With PET-OMAD-S (machine-learned potential), we obtain for triclinic Si$_{2}$As$_{3}$PO$_{14}$ (P1) (+2% biaxial (001) strain at constant perpendicular cell length) an energy relative to the unstrained cell of 8.614 meV/atom and a mean in-plane stress, positive in tension of 6.326 GPa.
Calculations on Mg4ReN4 (P-43m) with MACE-MPA-0 (machine-learned potential) yield a bulk modulus of 87 GPa.
Calculations on monoclinic ordered Ga$_{1.5}$Al$_{0.5}$O$_{3}$ (Cm) (uniaxial strain ∥ [010]: +1%) with HSE06@PBE yield a calculated smallest direct gap of 4.474 eV. Experimentally, Ga1.5Al0.5O3 (alloy, monoclinic beta, C2/m) has a band gap of 5.15 eV (film, XPS energy loss onset).
Calculations on trigonal AlScYN$_{3}$ (P3m1) (at the lattice parameters of YScGaN$_{3}$) with DFT-PBE yield a static dielectric constant of 53.0.
With SCAN, we obtain for HfCr2 (P63/mmc) a calculated band gap of 0.00 eV.
Calculations on RuRhPtNi (Pmmm) with DFT-PBEsol yield a net magnetic moment of 0.19 μB/atom.
Calculations on orthorhombic B$_{2}$NSb (Imm2) (at the lattice parameters of B$_{2}$NAs) with rev-vdW-DF2 (remark: doubtful) yield a density of states within about 0.4 eV of the Fermi level of 0.213 states/eV per atom.
Calculations on a 2D slab of GeI$_{2}$ with revPBE yield a lowest optical phonon at the zone centre (negative if imaginary) of 50.32 cm⁻¹.
With DFT-PBE, we obtain for trigonal ordered Mg$_{0.25}$Hg$_{0.25}$Zn$_{0.5}$S (P3m1) ((0001) plane strained biaxially by +1.2%) a lattice constant a of 4.030 Å, a lattice constant c of 13.00 Å, a density of 4.394 g/cm³, a mean distance to the nearest neighbour of 2.413 Å, a shortest distance from Hg to its first shell of neighbours of 2.551 Å and a longest distance from Hg to its first shell of neighbours of 2.574 Å.
Calculations on tetragonal Zn$_{2}$Ni$_{5}$Fe$_{3}$ (P4/mmm) with PET-OMat-S (machine-learned potential) (remark: without LO-TO splitting) yield a highest zone-center phonon frequency of 279 cm-1.
Calculations on rhombohedral TiVCN (R3m) with SCAN yield a density of states within about 0.2 eV of the Fermi level of 0.395 states/eV per atom and a mean Fermi velocity of 4.537 10⁵ m/s.
Calculations on trigonal ordered TiS$_{0.5}$Se$_{1.5}$ (P3m1) with HSE03 yield a calculated band gap of 0.00 eV.